First-principles data

compound; symmetry; system; method; remark; result; experiment
Ag2NiSn; Pmn21; -; DFT-PBEsol; -; maximum first-shell bond length around silver 2.962 Å; -
ordered Sc0.5In0.5N; R-3m; -; PET-MAD-S 1.6 (machine-learned potential); without LO-TO splitting; highest optical phonon frequency at Γ 643 1/cm; -
SmNdMn4Ge4; P4/mmm; -; DFT-PBE; -; formation energy -0.47 eV per atom; -
PdFe2Co; P-6m2; at the lattice parameters of MnFe2Co; revTPSS; -; "N(E) within ~0.2 eV of EF 1.101 states/eV per atom; Fermi velocity averaged over the Fermi surface 2.506 10⁵ m/s; spin polarisation of the electronic states near the Fermi level -20.57 %; max. atomic spin moment ms 2.411 Bohr magnetons"; -
MnCo; Pm-3m; -3% biaxial strain parallel to (111); MEAM (force field); -; "strain energy per atom 21.86 meV atom⁻¹; average in-plane normal stress (+ tensile, − compressive) -10.49 GPa"; -
AlBNSb; Cm; -0.75% [010] uniaxial strain; SevenNet-0 (machine-learned potential); -; "strain energy per atom 0.389 meV atom⁻¹; uniaxial normal stress (compression negative) -1.009 GPa"; -
ZrPd4AuZn2; R-3m; -; PET-MAD-S 1.6 (machine-learned potential); -; mean atomic volume 15.8 Å³ per atom; -
In5AlAs6; P3m1; under biaxial strain of -2.25% in the (0001) plane, other dimensions fixed; DFT (LDA); -; "average nearest-neighbor distance 2.529 Å; shortest In nearest-neighbour distance 2.559 Å; maximum first-shell bond length around indium 2.598 Å"; -
Co2NiSn; Fm-3m; -; MACE-MPA-0 (machine-learned potential); -; mean atomic volume 12.9 Å³ per atom; -
MoSn3S8; R-3m; -; DFT-PBE; not the ground state; net spin moment 0.16 μB/atom; -
beta-SbO2; C2/c; +1.6% [001] uniaxial strain; DFT-PBEsol; -; "hole effective mass mh* harmonically averaged over directions 1.381 m_0; strain energy per atom 1.131 meV atom⁻¹; uniaxial normal stress (compression negative) 1.981 GPa"; -
LiRhAl2; Fm-3m; at the lattice parameters of LiRhGa2; DFT-PBEsol; -; "N(E) within ~0.2 eV of EF 0.371 states/eV per atom; Fermi velocity averaged over the Fermi surface 8.174 10⁵ m/s; Hill shear modulus 63.98 GPa; VRH Young's modulus 164.3 GPa; elastic tensor component C11 168.2 GPa; elastic tensor component C12 106.0 GPa"; -
Zr2N2S; P-3m1; +2.4% biaxial strain parallel to (11-20); HSE06@PBE; -; computed energy band gap 1.61 eV; Zr2N2S (P63/mmc): optical gap 2.9 eV (film, nanostructure, 99 nm, ellipsometry)
CdIn2Te4; Fmm2; -; DFT-r2SCAN; -; mean atomic volume 36.2 Å³ per atom; CdIn2Te4 (I-4): volume 34.10 Å³/atom (diffraction)
CeCuSiH; P-3m1; -; DFT-PBE; without LO-TO splitting; highest optical phonon frequency at Γ 1006 1/cm; -
ordered Na0.5Li0.5H; P4/mmm; +2% biaxial strain parallel to (001); PBE+D3(BJ); -; computed energy band gap 3.67 eV; -
AlGaP2; P-4m2; P-4m2 order with 22% unlike pairs; GFN1-xTB (tight binding); -; mean atomic volume 21.9 Å³ per atom; -
Cd4P6ICl; C2; -; DFT-r2SCAN; -; computed Eg^dir 1.850 eV; -
rocksalt SiC; Fm-3m; under biaxial strain of +3% in the (001) plane, other dimensions fixed; DFT-r2SCAN; -; "N(E) within ~0.2 eV of EF 0.169 states/eV per atom; Fermi velocity averaged over the Fermi surface 5.569 10⁵ m/s"; -
B2NSb; R3m; -; BLYP; -; "N(E) within ~0.2 eV of EF 0.185 states/eV per atom; Fermi velocity averaged over the Fermi surface 3.789 10⁵ m/s"; -
Sn2Sc2SeTe4; Cm; -; PET-MAD-S 1.6 (machine-learned potential); -; formation energy -0.93 eV per atom; -
Sb6STe8; -; nanosheet, +0.8% in-plane biaxial strain; HSE03; -; E_vac − E_VBM 5.14 eV; -
Ti4Co7Ge3Si3; R3m; -; rSCAN; doubtful: the average over energy may be far from the value at the Fermi level itself, and can even change the other way; N(E) within ~0.4 eV of EF 0.725 states/eV per atom; -
Cd3SeTe2; P3m1; -; DFT-r2SCAN; -; computed energy band gap 0.71 eV; -